First-principles data

r2SCAN run on cobalt disilicide (CoSi2) (I4/mcm) finished: density of states within about 0.4 eV of the Fermi level = 0.338 states/eV per atom
r2SCAN+D3(BJ) run on alpha-beryllium diiodide (Ibam) finished: volume = 34.5 Å³ per atom [experimental value: volume 34.29 Å³/atom (diffraction)]
r2SCAN run on RuAl3 (P-3m1) finished: density = 5.032 g/cm³, mean distance to the nearest neighbour = 2.607 Å, lattice constant a = 2.871 Å, lattice constant c = 8.412 Å, mean distance from the Ru site to its 12 nearest neighbours = 2.702 Å
PBEsol run on HfW2Si2C5 (R3m) (remark: doubtful: the average over energy may be far from the value at the Fermi level itself, and can even change the other way) finished: density of states within about 0.2 eV of the Fermi level = 0.337 states/eV per atom
PBEsol run on Hf4VRu (P4/mmm) (remark: not the ground state) finished: volume = 18.4 Å³ per atom
HSE06 run on NbCoMo4 (Cmm2), (001) plane strained biaxially by +2.4% finished: density of states within about 0.2 eV of the Fermi level = 0.533 states/eV per atom, energy relative to the unstrained cell = 22.01 meV/atom, mean in-plane stress, positive in tension = 9.443 GPa
r2SCAN run on ZnCdSi2As4 (I-4) finished: lowest optical phonon at the zone centre (negative if imaginary) = 63.44 cm⁻¹, mean lattice thermal conductivity at 300 K = 10.87 W/(m K), lattice thermal conductivity across the c axis at 300 K = 11.17 W/(m K), lattice thermal conductivity along the c axis at 300 K = 10.28 W/(m K), mean lattice thermal conductivity at 300 K with a single isotope of each element = 11.16 W/(m K)
LDA+U run on Au2HgSiTe4 (I-42m) finished: volume = 29.6 Å³ per atom
PBEsol run on InGaB4N6 (Cm) finished: energy of formation = -0.63 eV per atom
MACE-MPA-0+D3(BJ) (machine-learned potential) run on LiYTe2 (I41/amd) finished: lowest optical phonon at the zone centre (negative if imaginary) = 39.94 cm⁻¹
r2SCAN run on Mo2BSi (P63/mmc) finished: density of states within about 0.2 eV of the Fermi level = 0.434 states/eV per atom
HLE17 run on Ga3AlN3P (R3m) finished: hole mass (harmonic mean over directions) = 0.371 m_e
r2SCAN+D3(BJ) run on zincblende magnesium selenide, (111) plane strained biaxially by +1.2% finished: static permittivity = 6.7
LDA run on Mg5Se4Te (R3m) finished: mean electron mass = 0.18 electron masses
HSE06 run on BaHfSb2O8 (C2/m) finished: calculated band gap = 4.35 eV
PET-OMAD-S (machine-learned potential) run on Heusler LiPd2Ge (Fm-3m) finished: elastic constant C11 = 131.3 GPa, elastic constant C12 = 135.1 GPa, elastic constant C44 = 71.01 GPa
LDA run on BaMg2Ag2 (I4/mmm) (remark: without LO-TO splitting) finished: top optical phonon = 246 cm⁻¹
PET-OMat-S (machine-learned potential) run on TiNbCu4 (Immm) finished: volume = 13.6 Å³ per atom
r2SCAN+D3(BJ) run on LaIBr2 (Cmc21) finished: density = 5.098 g/cm³, mean distance to the nearest neighbour = 3.077 Å, lattice constant a = 4.294 Å, lattice constant b = 13.46 Å, lattice constant c = 9.596 Å, mean distance from I to its 2 nearest neighbours = 3.295 Å
PBEsol run on Y4Pt3Pd (P4/mmm) finished: energy of formation = -1.09 eV per atom
GW (G₀W₀@r2SCAN) run on In2GaAl3As6 (C222) finished: calculated band gap = 1.76 eV
r2SCAN+D3(BJ) run on BeCdO2 (Pmn21) finished: lowest optical phonon at the zone centre (negative if imaginary) = 71.86 cm⁻¹, mean electronic relative permittivity = 4.408, long-wavelength refractive index (mean over directions) = 2.100
HSE06 run on Y2RuCo3 (R-3m) finished: volume = 17.1 Å³ per atom
PBEsol run on B5N3PAs (Imm2), P = 2 GPa finished: lowest optical phonon at the zone centre (negative if imaginary) = 155.2 cm⁻¹, mean lattice thermal conductivity at 300 K = 95.38 W/(m K), mean lattice thermal conductivity at 300 K with a single isotope of each element = 100.5 W/(m K)